Computed values

Pt2S3Se [P3m1] by r2SCAN+rVV10 => theoretical VBM–CBM gap 0.2 eV
rhombohedral ZrHfGeN [No. 160], lattice parameters set to ZrHfSiN values by PBEsol => density of states N(E) averaged over approximately E_F ± 0.2 eV 0.407 states/eV per atom, average v_F 6.121 10⁵ m/s
tetragonal Pb2HfNbO6 [No. 123], (100) plane strained biaxially by +2.25% by PBEsol => cell volume per atom 14 Å3/atom
BaSrZrTiO6 [Pmmm], -2.4% uniaxial strain along [010] by PBE (remark: doubtful) => hole conductivity effective mass (directional harmonic mean) 1.309 m_0
trigonal Ta2NbC3 [No. 164] by PET-OMat-S (machine-learned potential) (remark: without LO-TO splitting) => ω_max(Γ) 623 cm^-1
tetragonal ZrO2 by r2SCAN (remark: without LO-TO splitting) => ω_max(Γ) 647 cm^-1 [measured: highest zone-centre phonon 648 cm⁻¹ (tetragonal, powder, Raman spectroscopy)]
tetragonal VMoO5 [No. 85] by PBE+U => net magnetization 0.0 μB per atom
GaAl2N3 [P3m1], -1% biaxial strain in the (11-20) plane by PBEsol => lowest optical phonon frequency at Γ (imaginary shown as negative) 143.3 cm^-1, average ε_∞ 4.946, isotropically averaged refractive index n(λ → ∞) 2.224 [measured: GaAl2N3 (alloy, P63mc): refractive index 2.211 (film, along c, prism coupling at 632.8 nm)]
Sn2S3Se, sheet by r2SCAN (remark: doubtful) => electron affinity χ 5.1 eV
monoclinic ScSb3Se3Te3 [No. 8] by PBE+D3(BJ) => avg. NN distance at the Sc site (6 neighbors) 2.834 Å
Ag2Ni3Sn2 [C2/m], +0.75% uniaxial strain along [010] by PBE => cell volume per atom 18 Å3/atom
orthorhombic PbSrZr2O6 [No. 65] by MACE-MPA-0 (machine-learned potential) => formation energy -3.0 eV per atom